DFT results

According to r²SCAN, Gd<sub>3</sub>FeO<sub>6</sub> [#36] has a B<sub>0</sub> of 143 GPa. At the r²SCAN level, Pt2SeS [P-4m2] shows a B<sub>0</sub> of 130 GPa. According to GGA-PBEsol, BaLaBi [I4/mmm] has a B<sub>0</sub> of 33 GPa. According to r²SCAN, SiO2 [I-42d] has a B<sub>0</sub> of 26 GPa. When SiO2 (amorphous, fused silica) is measured, the bulk modulus is 37 GPa (298 K, adiabatic). At the r²SCAN level, Pd<sub>5</sub>CuBi<sub>2</sub> [#51] shows a B<sub>0</sub> of 133 GPa. According to r²SCAN+rVV10, RbIn [#166] has a B<sub>0</sub> of 5 GPa. At the r²SCAN level, RhAg<sub>7</sub> [#225] shows a B<sub>0</sub> of 118 GPa. At the r²SCAN level, BeGeN<sub>2</sub> [#33] shows a B<sub>0</sub> of 208 GPa. According to r²SCAN+rVV10, HgPdP<sub>2</sub>O<sub>7</sub> [#15] has a B<sub>0</sub> of 47 GPa. According to r²SCAN+rVV10, Ag<sub>3</sub>SnTe<sub>3</sub> [#148] has a B<sub>0</sub> of 41 GPa. According to r²SCAN+rVV10, In<sub>3</sub>AlSb<sub>4</sub> [#215] has a B<sub>0</sub> of 49 GPa. At the r²SCAN level, Ca<sub>4</sub>ReN<sub>4</sub> [#2] shows a B<sub>0</sub> of 93 GPa. At the r²SCAN+rVV10 level, Mg3TeO6 [R-3] shows a B<sub>0</sub> of 141 GPa. According to r²SCAN+U, Cu<sub>2</sub>FeF<sub>9</sub> [#164] has a B<sub>0</sub> of 116 GPa. According to r²SCAN, Zr4Pd2N [Fd-3m] has a B<sub>0</sub> of 164 GPa. According to r²SCAN, Ho<sub>6</sub>ScSe<sub>8</sub> [#225] has a B<sub>0</sub> of 79 GPa. At the r²SCAN+rVV10 level, Tl<sub>2</sub>BaTe<sub>2</sub> [#166] shows a B<sub>0</sub> of 25 GPa. According to r²SCAN+rVV10, ScIrSi [#62] has a B<sub>0</sub> of 185 GPa. At the r²SCAN level, mu-W<sub>6</sub>Fe<sub>7</sub> shows a B<sub>0</sub> of 219 GPa. At the r²SCAN+U+rVV10 level, delafossite AgFeO2 [R-3m] shows a B<sub>0</sub> of 154 GPa. According to r²SCAN, tin tungstate (SnWO<sub>4</sub>) [#33] has a B<sub>0</sub> of 78 GPa. Experimentally, SnWO4 (Pnna) has a bulk modulus of 73.6 GPa (synchrotron powder XRD in a diamond-anvil cell). According to r²SCAN, Sc<sub>5</sub>O<sub>6</sub> [#12] has a B<sub>0</sub> of 166 GPa. According to r²SCAN, strontium lutetium oxide (SrLu<sub>2</sub>O<sub>4</sub>) [#63] has a B<sub>0</sub> of 139 GPa. According to r²SCAN+rVV10, barium sulfate (BaSO<sub>4</sub>) [#62] has a B<sub>0</sub> of 63 GPa. As measured, BaSO4 (Pnma) has a bulk modulus of 53 GPa (barite).